Simulation summary

| Crystal | Symmetry | Case | Method | Remark | Result | expt. |
|---|---|---|---|---|---|---|
| NbMoNiAl | F-43m, cubic | - | PBEsol+SOC | - | DOS within ~0.2 eV of EF 0.642 states/eV per atom | - |
| Sb2InGaS6 | R3, rhombohedral | - | SCAN+rVV10 | - | volume 23.1 Å³ per atom | - |
| BaPdO3 | P6_3mc, hexagonal | +2.4% uniaxial strain along [11-20] | r2SCAN | without LO-TO splitting | highest phonon wavenumber at q = 0 (without LO–TO splitting) 603 cm^-1 | - |
| CuAl6Ge2 | P-62m, hexagonal | - | r2SCAN | - | volume 16.3 Å³ per atom | - |
| TaNiSi | F-43m, cubic | at 20 GPa | MACE-MPA-0 (machine-learned potential) | - | lowest zone-center optical phonon frequency (negative if imaginary) 241.9 cm^-1 | - |
| NaAuS3 | C2/c, monoclinic | - | HSEsol | - | conduction-band effective mass 0.49 mₑ | - |
| 2H-SiC | P6_3mc, hexagonal | +1.5% shear strain between [1-100] and [0001] | B3LYP | - | computed minimum direct energy gap 5.771 eV | unstrained SiC (cubic, F-43m): smallest direct gap = 6.0 eV (300 K) |
| NbRh5 | Cmmm, orthorhombic | -1.2% biaxial strain in the (001) plane | PBEsol | - | lowest zone-center optical phonon frequency (negative if imaginary) 151.6 cm^-1 | - |
| Pb5SnS4Se2 | P-3m1, trigonal | - | PBEsol | - | computed energy band gap 0.00 eV | - |
| CsMg4P2As | P4/mmm, tetragonal | - | PET-MAD-S 1.6 (machine-learned potential) | without LO-TO splitting | highest phonon wavenumber at q = 0 (without LO–TO splitting) 354 cm^-1 | - |
| PdS2Cl2 | C2/m, monoclinic | - | PET-OMAD-S+D3(BJ) (machine-learned potential) | - | frequency of the highest optical mode at Γ in the computed cell 453.0 cm^-1 | - |
| SrSnO3 | Imma, orthorhombic | - | HSE06 | - | computed energy band gap 3.49 eV | SrSnO3 (Pnma): band gap = 3.88 eV (powder, optical absorption edge) |
| MnP-type VS | - | +2.25% shear strain between [001] and [100] | HSE06 | without LO-TO splitting | highest phonon wavenumber at q = 0 (without LO–TO splitting) 424 cm^-1 | - |
| Li2GeO3 | Cc | - | rigid-ion Morse (force field) | - | B0 66 GPa | - |
| W3MoTe8 | P-6m2 | - | rVV10 | without LO-TO splitting | highest phonon wavenumber at q = 0 (without LO–TO splitting) 272 cm^-1 | - |
| GeClI | Pnma, orthorhombic | - | SCAN0 | - | computed energy band gap 4.08 eV | - |